Calculated properties

crystal; space group; case; functional; remark; result; observed
AgBiP2Se6; #148; cell and ions relaxed in r2SCAN+rVV10; HSE; -; theoretical band gap 2.05 eV; band gap 1.4 eV (powder, 295 K, diffuse reflectance)
K3Ta2AsSe11; #9; cell and ions relaxed in r2SCAN+rVV10; r²SCANh; -; theoretical band gap 1.98 eV; -
ceria (CeO2); Fm-3m; -; PET-OMATPES (a learned potential that was trained on r²SCAN), at its own relaxed structure and not DFT's; -; volume 13.4 Å³/atom; volume 13.19 Å³/atom (295 K, diffraction)
pyrite-type NiSe2; -; -; HSE; -; theoretical band gap 1.72 eV; -
LaOBr; P4/nmm; -; HSE; -; volume 23.6 Å³/atom; volume 21.31 Å³/atom (diffraction)
Li2In2GeSe6; #9; cell and ions relaxed in r2SCAN+rVV10; HISS; -; theoretical band gap 2.48 eV; band gap 2.3 eV
L21 Pd2HfIn; -; -; revPBE+D3; -; volume 17.1 Å³/atom; -
PbO; #129; -; r²SCAN; -; static dielectric constant 14.5; static permittivity 25.9 (tetragonal, 298 K)
orthorhombic InVO4; -; geometry optimized with r2SCAN; r²SCAN0; -; theoretical least direct gap 5.80 eV; -
wurtzite GaN; P63mc; -; r²SCAN, harmonic; without LO-TO splitting; highest zone-center phonon 696 cm-1; highest zone-centre phonon 692 cm⁻¹ (300 K, inelastic x-ray scattering)
TiMn2; #194; -; r²SCAN+D4; -; "lattice constant a 4.965 Å; lattice constant c 7.881 Å"; a = 4.826, c = 7.924 Å (MgZn2 type (C14))
NaCl-type LiH; -; -; PET-MAD, harmonic, on a structure that the potential relaxed and DFT didn't; -; TO phonon at Γ 605 cm⁻¹; zone-centre TO phonon 584 cm⁻¹ (table mostly at 300 K)
alpha-BiB3O6; -; -; rev-vdW-DF2; -; "elastic constant C33 123 GPa; elastic constant C44 16.4 GPa; elastic constant C66 69.7 GPa"; -
marcasite-type FeSe2; #58; -; rev-vdW-DF2; -; "isotropic shear modulus 95.2 GPa; isotropic Young's modulus 228 GPa; isotropic Poisson's ratio 0.198; elastic constant C11 225 GPa; elastic constant C12 48.0 GPa; elastic constant C13 89.9 GPa"; -
YGa2; #191; -; MS2; -; volume 20.5 Å³/atom; volume 21.10 Å³/atom (diffraction)
L12 YPt3; Pm-3m; -; rVV10; -; volume 18.1 Å³/atom; volume 16.93 Å³/atom (diffraction)
chalcopyrite MnGeAs2; -; -; r²SCAN+D4; -; volume 23.2 Å³/atom; -
A15 V3Ir; Pm-3n; -; MACE-MPA-0 (a learned potential that was trained on PBE), at its own relaxed structure and not DFT's; -; formation energy -0.49 eV/atom; -
CsTi3Bi5; #191; -; optB86b-vdW; -; bulk modulus 31 GPa; -
rutile FeF2; -; -; vdW-DF2; -; spin moment of Fe 3.32 μB; ordered moment 3.93 μB (rutile, single crystal, for Fe, high-energy nonresonant magnetic x-ray diffraction)
SmPd2Al3; #191; -; r²SCANh; -; Debye temperature 398 K; -
Pd2MnSn; Fm-3m; -; revPBE+D3; -; formation energy -0.42 eV/atom; -
Ti2InC; P63/mmc; -; optB86b-vdW; -; "lattice constant a 3.126 Å; lattice constant c 14.072 Å"; a = 3.13, c = 14.06 Å (MAX phase)
fluorite-type SrCl2; Fm-3m; -; PET-MAD, Reuss's bound at 300 K, on a structure that the potential relaxed and DFT didn't; -; bulk modulus 35 GPa; bulk modulus 37.04 GPa (fluorite, single crystal, 300 K, isothermal, resonance)